At the DD-r²SCANH level, MgAs₂O₆ (space group P3̄1m) (-1.6% axial strain in the [112̄0] direction) shows a calculated lowest direct band-gap energy E_dir of 7.421 eV.

At the DFT-HSE06 level, chalcopyrite zinc silicon diphosphide shows a calculated lowest direct band-gap energy E_dir of 2.019 eV. Measurements on it find a smallest direct gap of 3.03 eV (80 K, thermoreflection).

According to DFT-r2SCAN, CsTl₂TaO₄ (space group Cm) has a calculated lowest direct band-gap energy E_dir of 3.740 eV.

According to r²SCAN+SOC, SiC₂N₄ (space group Pn3̄m) has a calculated lowest direct band-gap energy E_dir of 4.834 eV.

According to DFT-HSE06, cristobalite-type boron arsenate (biaxial ε∥ = -2.4%, (110) plane) has a calculated lowest direct band-gap energy E_dir of 7.284 eV, a strain energy Es of 6.527 meV atom⁻¹ and an average in-plane stress (tensile positive) of -3.388 GPa.

At the DFT-HSE06 level, Ba₂LaAuO₆ (space group Fm3̄m) shows a calculated lowest direct band-gap energy E_dir of 3.510 eV.

At the DFT-PBEsol level, CaRhO6I (space group P312) shows a calculated lowest direct band-gap energy E_dir of 1.490 eV.

According to DFT-HSE06, MgTiF6 (space group R-3) (remark: doubtful) has a calculated lowest direct band-gap energy E_dir of 6.937 eV.

At the HISS+SOC level, InGa₂Te₂Se (space group Cm) (+3% equibiaxial strain in (001), other strain components zero) shows a calculated lowest direct band-gap energy E_dir of 1.830 eV.

At the DFT-HSE06 level, NaAgAl₂S₄ (space group I4̄) (biaxial ε∥ = +2%, (001) plane) shows a calculated lowest direct band-gap energy E_dir of 3.742 eV, a strain energy Es of 2.505 meV atom⁻¹ and an average in-plane stress (tensile positive) of 0.902 GPa.

At the DFT-HSE06 level, Al₃BN₄ (space group P4̄3m) (biaxial ε∥ = -0.5%, (110) plane) shows a calculated lowest direct band-gap energy E_dir of 4.613 eV.

At the SCAN level, Cs2Al2P2S (space group C2/m) shows a calculated lowest direct band-gap energy E_dir of 2.443 eV.

According to B3PW91, Mg₂Cd₄S₃Se₃ (space group P3m1) (3 GPa) has a calculated lowest direct band-gap energy E_dir of 2.510 eV.

At the DFT-r2SCAN level, Al3PSb2 (space group P3m1) (+0.8% uniaxial strain along [0001]) shows a calculated lowest direct band-gap energy E_dir of 0.649 eV.

According to DFT-HSE06, HgZnSSe (space group P3m1) has a calculated lowest direct band-gap energy E_dir of 0.785 eV.

According to DFT-PBEsol, LiCuInAlTe₄ (space group I4̄) has a calculated lowest direct band-gap energy E_dir of 1.161 eV.

According to DFT-PBEsol, AlBAs2 (space group P-4m2) (-0.5% biaxial strain in the (001) plane) has a calculated lowest direct band-gap energy E_dir of 0.583 eV.

At the SCAN+rVV10 level, MgHgS₂ (space group R3̄m) (biaxial ε∥ = -0.5%, (0001) plane) shows a calculated lowest direct band-gap energy E_dir of 2.309 eV.

According to DFT-HSE06, NaSc₂BiO₆ (space group R3) (8 GPa) has a calculated lowest direct band-gap energy E_dir of 3.748 eV.

At the DFT-HSE06 level, Cd₂HgZnSe₄ (space group Cm) shows a calculated lowest direct band-gap energy E_dir of 1.089 eV.

According to r²SCANh, InGa₃P₂Sb₂ (space group P4̄m2) has a calculated lowest direct band-gap energy E_dir of 0.822 eV.

According to TPSS, Rb2LiAlF6 (space group Fm-3m) has a calculated lowest direct band-gap energy E_dir of 7.947 eV.

According to DFT-PBEsol, calcium magnesium silicide (space group F4̄3m) has a calculated lowest direct band-gap energy E_dir of 1.075 eV. Experiment gives CaMgSi (Pnma) a band gap of 0.26 eV (photoemission).

At the DD-PBE0 level, Au2CdHfSe2Te2 (space group Fmm2) (on the lattice of Ag2CdHfSe2Te2) shows a calculated lowest direct band-gap energy E_dir of 1.119 eV.

At the DFT-HSE06 level, GaAl4PSb4 (space group R3m) (+2% biaxial strain in the (0001) plane) shows a calculated lowest direct band-gap energy E_dir of 0.704 eV.

According to GW (G0W0 from r²SCAN), silicon monotelluride (space group Cmc2₁) (-3% equibiaxial strain in (010), other strain components zero) has a calculated lowest direct band-gap energy E_dir of 1.097 eV.

At the WC level, MgGeTeO6 (space group P312) shows a calculated lowest direct band-gap energy E_dir of 2.941 eV.

According to DD-r²SCANH, MgZn3Se3Te (space group Amm2) (+1.5% biaxial strain in the (001) plane) has a calculated lowest direct band-gap energy E_dir of 2.656 eV.

At the DFT-HSE06 level, CsNaMg2Sb2 (space group P-3m1) (on the lattice of CsNaCd2Sb2) shows a calculated lowest direct band-gap energy E_dir of 1.895 eV.

According to optB88-vdW, ScBS₃ (space group C2/m) has a calculated lowest direct band-gap energy E_dir of 1.405 eV.

At the M06-2X level, Mg2SiGeAs4 (space group I-4) shows a calculated lowest direct band-gap energy E_dir of 3.840 eV.

At the TASK level, Li₂GeTe₃ (space group Imm2) shows a calculated lowest direct band-gap energy E_dir of 0.613 eV.